First-principles data

Crystal, Symmetry, Case, Method, Remark, Result, lab value
Cu2GeS3, Imm2, "(010) surface, 16.5 Å film", HSE06, -, calculated Eg^dir 0.714 eV, bulk Cu2GeS3 (Cc): band gap = 1.59 eV (exciton photoluminescence)
LiNbO3-type MgTiO3, -, "point defect As_Ti, substituted fraction x = 1/8", rMS-RPBEl, doubtful: it includes the strain energy of another functional's geometry, energy of substitution 6.7 eV, -